At the HSE level, Ag2CoAl3 [P4/mmm] shows a density of states within about 0.2 eV of the Fermi level of 0.127 states/eV per atom, a spin polarisation near the Fermi level of 3.33 % and a largest spin moment on one atom of 1.286 μB. At the GGA-PBEsol level, Au3AgCu2 [P4/mmm] shows a density of states within about 0.2 eV of the Fermi level of 0.271 states/eV per atom. At the HISS level, MgCaAuAg [F-43m] shows a density of states within about 0.2 eV of the Fermi level of 0.357 states/eV per atom, a mean Fermi velocity of 10.57 10⁵ m/s, a shear modulus (Hill average) of 13.15 GPa, a Young's modulus (Hill average) of 36.47 GPa, an elastic constant C11 of 73.91 GPa and an elastic constant C12 of 43.62 GPa. According to DFT-LDA, NiSi2 [Pnnm] has a density of states within about 0.2 eV of the Fermi level of 0.296 states/eV per atom. According to r²SCAN, CaCu2Si [R-3m] has a density of states within about 0.2 eV of the Fermi level of 0.321 states/eV per atom, a mean Fermi velocity of 7.103 10⁵ m/s, a Drude plasma energy (mean over directions) of 5.350 eV, a Drude plasma energy (in the basal plane) of 6.137 eV, a Drude plasma energy (along c) of 3.248 eV and a resistivity times mean free path, ρλ (mean over directions) of 14.41 10⁻¹⁶ Ω m². According to PBEsol+SOC, Ba3CaN2O [P4/mmm] has a density of states within about 0.2 eV of the Fermi level of 0.743 states/eV per atom. At the r²SCAN+D3(BJ) level, HfTa2N [P4/nmm] (at 2 GPa) shows a density of states within about 0.2 eV of the Fermi level of 0.610 states/eV per atom. At the r²SCAN+D3(BJ)-ATM level, Mg2La3Ag [P4/mmm] shows a density of states within about 0.2 eV of the Fermi level of 0.936 states/eV per atom. At the HSE level, AuPbBi [F-43m] shows a density of states within about 0.2 eV of the Fermi level of 0.310 states/eV per atom and a mean Fermi velocity of 8.719 10⁵ m/s. According to DFT-LDA, CoIr7 [Fm-3m] has a density of states within about 0.2 eV of the Fermi level of 1.231 states/eV per atom and a largest spin moment on one atom of 0.001 μB. At the GGA-PBEsol level, BaSrCaFeO6 [F-43m] shows a density of states within about 0.2 eV of the Fermi level of 0.384 states/eV per atom, a spin polarisation near the Fermi level of -90.24 % and a largest spin moment on one atom of 2.205 μB. At the rSCAN level, In2Al3As3Bi2 [R3m] shows a density of states within about 0.2 eV of the Fermi level of 0.090 states/eV per atom. According to DFT-LDA, ZrSeTe [P6_3mc] has a density of states within about 0.2 eV of the Fermi level of 0.259 states/eV per atom. At the optB88-vdW level, TaRu5Si4 [P4/mmm] shows a density of states within about 0.2 eV of the Fermi level of 0.398 states/eV per atom. At the SCAN+rVV10 level, Ti2NbAl5 [I4/mmm] shows a density of states within about 0.2 eV of the Fermi level of 0.554 states/eV per atom. According to r²SCAN, Zr3Ti3Al2Si [P-62m] (fixed Zr3Ti3Sn2Si cell) has a density of states within about 0.2 eV of the Fermi level of 1.049 states/eV per atom. According to r²SCAN+D3(BJ), SrGa2Ge2 [P-3m1] has a density of states within about 0.2 eV of the Fermi level of 0.151 states/eV per atom. According to HSE, Sc3AgZn3Si2 [P-62m] has a density of states within about 0.2 eV of the Fermi level of 0.184 states/eV per atom. At the DFT-LDA level, Zr4Si2CN [P-3m1] (-0.75% biaxial strain in the (0001) plane) shows a density of states within about 0.2 eV of the Fermi level of 0.340 states/eV per atom, an energy relative to the unstrained cell of 1.457 meV/atom and a mean in-plane stress, positive in tension of -2.145 GPa. According to DFT-LDA, orthorhombic PtGe has a density of states within about 0.2 eV of the Fermi level of 0.257 states/eV per atom. According to GGA-PBEsol, TiAlCu2 [P4/nmm] has a density of states within about 0.2 eV of the Fermi level of 0.594 states/eV per atom, a shear modulus (Hill average) of 42.66 GPa, a Young's modulus (Hill average) of 116.2 GPa, an elastic constant C11 of 164.6 GPa, an elastic constant C12 of 122.0 GPa and an elastic constant C13 of 136.0 GPa. At the HSE level, Nb2IrCu [P4/mmm] shows a density of states within about 0.2 eV of the Fermi level of 0.771 states/eV per atom. At the r²SCAN level, BaPtGaSn2 [Imm2] shows a density of states within about 0.2 eV of the Fermi level of 0.359 states/eV per atom. At the LDA (VWN) level, Li2Ga [Cmcm] (uniaxial [010] strain of -2%) shows a density of states within about 0.2 eV of the Fermi level of 0.236 states/eV per atom. At the optB88-vdW level, Nb3W [Pm-3n] (+3.38% shear strain between [001] and [110]) shows a density of states within about 0.2 eV of the Fermi level of 1.217 states/eV per atom, an energy relative to the unstrained cell of -0.435 meV/atom and a shear stress of -0.036 GPa. At the DFT-LDA level, ordered Mg0.5Zn0.5Zr [P4/mmm] shows a density of states within about 0.2 eV of the Fermi level of 0.871 states/eV per atom. According to r²SCAN+D3(BJ), CuSnS3 [R-3] (uniaxial [0001] strain of -0.75%) has a density of states within about 0.2 eV of the Fermi level of 0.663 states/eV per atom. According to rev-vdW-DF2, kotulskite (PdTe) [P63/mmc] (-0.5% biaxial strain in the (0001) plane) has a density of states within about 0.2 eV of the Fermi level of 0.540 states/eV per atom, a mean Fermi velocity of 5.593 10⁵ m/s, an energy relative to the unstrained cell of 0.498 meV/atom and a mean in-plane stress, positive in tension of -0.716 GPa. According to GGA-PBEsol, Cr3Si-type Ti3Pt (-2% isotropic strain within the (111) plane) has a density of states within about 0.2 eV of the Fermi level of 1.163 states/eV per atom, an energy relative to the unstrained cell of 9.849 meV/atom and a mean in-plane stress, positive in tension of -5.459 GPa. At the GGA-PBEsol level, BaMnGe [P4/nmm] (at 1 GPa) shows a density of states within about 0.2 eV of the Fermi level of 0.863 states/eV per atom, a spin polarisation near the Fermi level of -38.60 % and a largest spin moment on one atom of 2.337 μB. Measurements on BaMnGe (P4/nmm) at ambient pressure find an ordered moment of 3.7 μB (for Mn, by neutron diffraction). At the DFT-LDA level, Rh2CuAl [P4mm] shows a density of states within about 0.2 eV of the Fermi level of 0.862 states/eV per atom and a mean Fermi velocity of 3.068 10⁵ m/s. At the r²SCAN+D3(BJ)-ATM level, SrMgAuSi2 [I-4m2] shows a density of states within about 0.2 eV of the Fermi level of 0.222 states/eV per atom.